First-principles data

Q: What does DFT (PBEsol) give for MnFe7 in Cmmm?
A: The maximum first-shell Mn–neighbour separation r_max is 2.408 Å.

Task: estimate the PET-MAD-S 1.6 (machine-learned potential) result for LiScN2I2 in P21/c.
Answer: bulk modulus 34 GPa

Q: What does DFT (PBEsol) give for CrFeZn2 in P4/mmm (remark: not the ground state)?
A: The total magnetic moment per atom is 1.3 Bohr magnetons per atom.

Task: estimate the DFT-LDA result for GaAlAsSb in P3m1 (+1% uniaxial strain along [1-100], other dimensions held).
Answer: calculated E_gap 0.0 eV

Q: What does PBE+U give for CaCrSnO5 in C2/c?
A: The maximum spin magnetic moment on a single atom is 2.220 Bohr magnetons.

Q: What does WC give for MgCdHgO3 in Cmc21 (remark: doubtful: it includes the strain energy of another functional's geometry)?
A: The formation enthalpy is -1.4 eV per atom.

Task: estimate the DFT (PBE) result for 8H-silicon carbide in P63mc (-0.5% uniaxial strain along [1-100]).
Answer: energy relative to the unstrained structure 0.387 meV per atom and σ_uniaxial (tensile > 0) -2.300 GPa

Task: estimate the SCAN result for MnFePt6 in P4/mmm.
Answer: total magnetic moment per atom 1.2 Bohr magnetons per atom

Task: estimate the PBE+D3(BJ) result for W4S5Se3 in Cm (-0.5% uniaxial strain along [001]) (remark: doubtful).
Answer: electron effective mass 0.49 m_e

Task: estimate the DFT-LDA result for Sc2Ge2Se2S3 in P3m1 (-0.5% biaxial strain in the (0001) plane).
Answer: energy relative to the unstrained structure 0.441 meV per atom and mean in-plane stress σ_∥ (positive = tensile) -0.694 GPa

Task: estimate the rVV10 result for WMoO6 in Pmc21.
Answer: hole effective mass (harmonic mean over directions) 1.760 m_e, VRH shear modulus G 48.55 GPa and Young's modulus (Voigt–Reuss–Hill average) 116.6 GPa

Task: estimate the DFT (PBEsol) result for Hf2ZrTiO8 in Pm (-1.2% uniaxial strain along [001]).
Answer: energy relative to the unstrained structure 0.694 meV per atom and σ_uniaxial (tensile > 0) -1.524 GPa

Q: What does PBE+D3(BJ) give for Cd2SnZnO4 in Pm (-2.4% biaxial strain in the (001) plane)?
A: The mean atomic volume is 15 A^3/atom.

Q: What does GW (G₀W₀@PBE) give for InZnSiN3 in Cc (+2.4% biaxial strain in the (001) plane, other dimensions held)?
A: The calculated direct band gap is 2.697 eV.

Task: estimate the DFT (PBE) result for Ni2Ag2CdGe in P-6m2.
Answer: formation enthalpy 0.1 eV per atom

Task: estimate the PET-OMAD-S (machine-learned potential) result for Pt in Fm-3m (-1% biaxial strain in the (001) plane).
Answer: mean atomic volume 15 A^3/atom
In experiments on unstrained Pt (Fm-3m), the volume is 15.08 Å³/atom (diffraction).